Simulation summary

With DD-RSH-CAM, we obtain for α-cristobalite SiO2 ((001) plane strained biaxially by +1%) a calculated band gap of 10.81 eV. Measurements on unstrained SiO2 (hexagonal, P3121) find a band gap of 8.9 eV (direct). With PBEsol, we obtain for B19 TiAu (Pmma) a density of states within about 0.2 eV of the Fermi level of 0.970 states/eV per atom, a mean Fermi velocity of 3.201 10⁵ m/s, a spin polarisation near the Fermi level of 8.37 % and a largest spin moment on one atom of 0.431 μB. Measurements on it find an ordered moment of 0.15 μB (orthorhombic Pmma, for Ti, neutron diffraction). With M06, we obtain for TlPS3 (Immm) a calculated smallest direct gap of 3.476 eV. With r2SCAN, we obtain for MoP2 (C2/m) (at 9 GPa) a longest distance from P to its first shell of neighbours of 2.729 Å and a change in volume of -4.387 %. With r2SCAN, we obtain for TaHfCN (R3m) (remark: doubtful) a resistivity at 300 K of 24.2 μΩ cm. With r2SCAN, we obtain for LiBaSF (P4/nmm) a density of 4.072 g/cm³, a mean distance to the nearest neighbour of 2.554 Å, a lattice constant a of 4.178 Å, a lattice constant c of 9.128 Å and a mean distance from the Li site to its 8 nearest neighbours of 2.720 Å. With r2SCAN, we obtain for CaYPt2 (P4/mmm) a lattice constant a of 3.483 Å, a lattice constant c of 6.971 Å, a density of 10.19 g/cm³ and a mean distance to the nearest neighbour of 2.983 Å. With WC, we obtain for yttrium nickel mercury germanide (YNiHgGe2) (I-4m2) ((001) plane strained biaxially by +1.5%) a calculated band gap of 0.00 eV. Calculations on La2Co2NiPtAs4 (C222) with PBEsol yield a bulk modulus of 105 GPa. Calculations on RbFeO6Cl (P312) with TM yield a hole mass (harmonic mean over directions) of 1.950 m_e and a largest spin moment on one atom of 1.623 μB. With r2SCAN0, we obtain for chalcopyrite CuAlTe2 a volume of 27.2 Å³ per atom. With PBEsol+U, we obtain for tetragonal LaVO4 (I41/amd) a volume of 15.1 Å³ per atom. When LaVO4 (P21/c) is measured, the volume is 13.90 Å³/atom (293 K, diffraction).